Computed values

formula; symmetry; case; measured; theory; remark; result
α-MoO3; Pnma; +0.8% biaxial strain in the (010) plane; "MoO3 (Pnma): a = 13.864, b = 3.698, c = 3.958 Å (powder X-ray diffraction, on the paper's own axes); unstrained MoO3 (Pnma): density 4.7 g/cm³ (298 K)"; r²SCAN+rVV10; -; "a 13.79 angstrom; b-axis lattice constant 3.678 angstrom; c-axis lattice parameter 3.934 angstrom; crystal density 4.792 g/cm³; average nearest-neighbor distance 1.759 angstrom; shortest O–X distance (X in the first shell) 1.675 angstrom"
La2ZrO2; I4/mmm; -; -; PBEsol+U+SOC; -; theoretical energy band gap 0.00 eV
body-centered cubic argon; -; -; Ar (solid): band gap 14.2 eV (ionization to conduction band bottom); SCAN; -; theoretical energy band gap 9.40 eV
orthorhombic MgCdHg2Se4; #42; -; -; r2SCAN; -; theoretical energy band gap 0.64 eV
tetragonal Ir3Pd5; #123; -; -; vdW-DF-C09; -; atomic volume 14.4 Å3/atom
LiGeBiS3; P3m1; -; -; GAM; without LO-TO splitting; top zone-centre optical mode 283 cm-1
rhombohedral LiOsCl6; #148; -; -; HSE06; -; ΔEf -0.79 eV atom⁻¹
LuNi2 Laves phase; -; -; a = 7.085 Å (C15 Cu2Mg type); r2SCAN; -; "crystal density 11.25 g/cm³; average nearest-neighbor distance 2.623 angstrom; a 7.015 angstrom; average Lu-site bond length (16 nearest neighbors) 2.940 angstrom"
rhombohedral Ga3Se2; #166; -; -; MS1; -; atomic volume 21.3 Å3/atom
orthorhombic La3TiO4Cl5; #62; -; -; r2SCAN; -; hole effective mass mh* harmonically averaged over directions 0.933 m0
monoclinic Pt2Ni2GeSi3; #6; -; -; LDA; -; density of states within about 0.2 eV of the Fermi energy 0.257 states/eV per atom
orthorhombic Ru6Al5Pb; #65; -; -; PET-MAD-S 1.6 (machine-learned potential); -; "modulus of rigidity (Hill average) 100.4 GPa; Young's modulus (Voigt–Reuss–Hill average) 257.4 GPa; Poisson's ratio (Voigt–Reuss–Hill average) 0.282; polycrystalline longitudinal elastic wave velocity vl 5.953 km/s; isotropic aggregate VS 3.281 km/s; ΘD (elastic) 450.9 K"
triclinic C18H10Cl2O2S2; #2; -; optical gap 2.08 eV (295 K, optical spectroscopy); optB88-vdW; -; theoretical energy band gap 1.29 eV
rhombohedral Ga6AlP6As; #160; at 4 GPa; -; HSE06; -; theoretical Eg^dir 2.421 eV
Ge2SeTe; Cm; -; Ge2SeTe (alloy, R3m): bulk modulus 43 GPa (synchrotron powder XRD in a diamond anvil cell); PBEsol; -; compression modulus 46 GPa
tetragonal NbRu5CoAl5; #119; at 3 GPa; -; r2SCAN; -; atomic volume 13.2 Å3/atom